We ran r2SCAN+rVV10 on SnTe (P6₃/mmc) and found that its modulus of elasticity in shear is 21.8 GPa, its E-modulus is 56.0 GPa, its Poisson's ratio ν is 0.28, its crystal density is 6.35 g/cm³, its bulk modulus (K) is 40.8 GPa and its universal elastic anisotropy index is 1.4. In the lab, SnTe (Fm-3m) shows a shear modulus of 20.8 GPa (isotropic average of measured elastic constants), a Young's modulus of 51.2 GPa (ultrasonic pulse echo), a Poisson's ratio of 0.267 (isotropic average of measured elastic constants) and a density of 6.44 g/cm³. In the lab, SnTe (rock-salt, Fm-3m) shows a bulk modulus of 42 GPa.